YSi2 (space group P6/mmm)
functional: SCAN
cell parameter a: 4.044 Å
unit cell dimension c: 4.017 Å
measured: a = 3.83, c = 4.14 Å (diffraction)